| crystal | symmetry | functional | result | measured |
|---|---|---|---|---|
| ferroelectric lithium metaniobate | - | revPBE+D3 | optical permittivity ε_opt 5.30 | electronic permittivity 4.5 (single crystal, at 1060 nm, square of refractive index at 1.06 um) |
| orthorhombic BaFe2Se3 | #62 | revPBE | longitudinal acoustic velocity (vL) 2.76 km/s; shear-wave speed 1.48 km/s; θ_Debye 159 K | Debye temperature 435 K (powder, from Debye-model fit to temperature dependence of 57Fe centre shift, Mössbauer centre shift) |
| NaCl-type calcium monoselenide | - | rev-vdW-DF2 | elastic stiffness coefficient c33 118 GPa; elastic stiffness coefficient c44 27.7 GPa; elastic stiffness coefficient c66 27.7 GPa | - |
| AlB2-type TiB2 | P6/mmm | BLYP | bulk modulus B0 235 GPa | bulk modulus 260 GPa (powder, high-pressure X-ray diffraction) |